compound	symmetry	measured	theory	remark	result
LuGa(BO3)2	R-3	-	hybrid DFT (HSE06)	-	calculated minimum vertical gap between the valence and conduction bands 7.07 eV; calculated fundamental gap including spin–orbit effects 6.85 eV
CsLiUBr6	P-31c	-	r2SCAN+U	-	calculated minimum vertical gap between the valence and conduction bands 1.80 eV; calculated fundamental gap including spin–orbit effects 1.43 eV
Li2CeSbSe4	I-4m2, tetragonal	-	hybrid DFT (HSE06)	-	calculated minimum vertical gap between the valence and conduction bands 0.18 eV
C4H4Br2O4	P21/c	-	hybrid DFT (HSE06)	-	calculated minimum vertical gap between the valence and conduction bands 4.98 eV; calculated fundamental gap including spin–orbit effects 4.94 eV
C6H7BrO3	P2_12_12_1, orthorhombic	-	hybrid DFT (HSE06)	-	calculated minimum vertical gap between the valence and conduction bands 5.36 eV; calculated fundamental gap including spin–orbit effects 5.35 eV
baddeleyite-type NbON	P21/c	NbON (P21/c): band gap = 2.1 eV (film)	GW (G0W0@r2SCAN)	-	calculated minimum vertical gap between the valence and conduction bands 2.66 eV; quasiparticle weight at the valence band maximum 0.76; quasi-particle pole strength at the conduction band bottom 0.78; calculated fundamental gap including spin–orbit effects 2.49 eV; calculated minimum vertical band gap in the presence of SOC 2.66 eV
magnesium manganese boride MgMnB14	Imma, orthorhombic	-	DFT (r2SCAN)	-	calculated minimum vertical gap between the valence and conduction bands 0.08 eV
Rb2InP2S7	C2/m, monoclinic	Rb2InP2S7 (alpha, monoclinic P2_1/n, P21/c): band gap = 3.23 eV (powder, 300 K, UV-vis diffuse reflectance)	hybrid DFT (HSE06)	-	calculated minimum vertical gap between the valence and conduction bands 2.96 eV; calculated fundamental gap including spin–orbit effects 2.96 eV
C24H24N10O2Pd	P-1, triclinic	-	hybrid DFT (HSE06)	-	calculated minimum vertical gap between the valence and conduction bands 2.95 eV; calculated fundamental gap including spin–orbit effects 2.92 eV
C6H8CuIN2	P21/c	-	r2SCAN+rVV10	-	calculated minimum vertical gap between the valence and conduction bands 1.74 eV; calculated fundamental gap including spin–orbit effects 1.65 eV
TmAl3(BO3)4	R32, rhombohedral	-	hybrid DFT (HSE06)	4f levels left out	calculated minimum vertical gap between the valence and conduction bands 7.70 eV
cesium rubidium tin fluoride CsRb2Sn2F7	C2/m, monoclinic	-	hybrid DFT (HSE06)	-	calculated minimum vertical gap between the valence and conduction bands 4.46 eV; calculated fundamental gap including spin–orbit effects 4.18 eV; calculated minimum vertical band gap in the presence of SOC 4.42 eV
NaRuO2	C2/m	-	hybrid DFT (HSE06)	-	calculated minimum vertical gap between the valence and conduction bands 1.05 eV
Sb2TeS2	R-3m, rhombohedral	-	GW (G0W0@r2SCAN)	-	calculated minimum vertical gap between the valence and conduction bands 1.22 eV; quasiparticle weight at the valence band maximum 0.74; quasi-particle pole strength at the conduction band bottom 0.77; calculated fundamental gap including spin–orbit effects 1.06 eV; calculated minimum vertical band gap in the presence of SOC 1.13 eV
cesium rubidium iodide Cs2RbI3	P-3m1, trigonal	-	hybrid DFT (HSE06)	-	calculated minimum vertical gap between the valence and conduction bands 4.95 eV; calculated fundamental gap including spin–orbit effects 4.61 eV; calculated minimum vertical band gap in the presence of SOC 4.61 eV
MgAl4O7	C2/c	-	GW (G0W0@r2SCAN)	-	calculated minimum vertical gap between the valence and conduction bands 7.77 eV; quasiparticle weight at the valence band maximum 0.80; quasi-particle pole strength at the conduction band bottom 0.87